DFT results

| Formula | Space group | System | expt. | Theory | Remark | Result |
|---|---|---|---|---|---|---|
| Li4UO5 | I4/m | - | - | MACE-MPA-0 (machine-learned potential) | without LO-TO splitting | top optical phonon 699 cm⁻¹ |
| triclinic N | P-1 | - | N2 (Pa-3): optical gap 8.5 eV (film, 6 K, VUV absorption) | r2SCAN+D3(BJ) | - | calculated smallest direct gap 7.671 eV |
| rhombohedral Bi2RuTiO6 | R-3m | pressurized to 4.5 GPa | - | HSEsol | - | calculated band gap 0.64 eV |
| triclinic C10H6Cl2N2S2 | P-1 | pressurized to 1 GPa | C10H6Cl2N2S2 (P-1) at ambient pressure: volume 12.72 Å³/atom (153 K, diffraction) | rVV10 | - | volume 11.6 Å³ per atom |
| NbVN2 | Pmm2 | +0.5% uniaxial strain along [010] | - | r2SCAN | - | longest distance from N to its first shell of neighbours 2.181 Å; mean transverse strain -0.091 % |
| hexagonal ordered Ga0.5Al0.5Se | P-6m2 | biaxially strained by -3% in the (0001) plane | - | LDA | - | mean electron mass 0.61 electron masses |
| orthorhombic TaPb2 | Fddd | in the unit cell of TaSn2 | - | r2SCAN | - | mean distance to the nearest neighbour 2.885 Å; mean distance from the Pb site to its 15 nearest neighbours 3.373 Å |
| CSe2 | P42/mnm | at 2 GPa | - | HSE06+D3 | doubtful | hole mass (harmonic mean over directions) 0.610 m_e |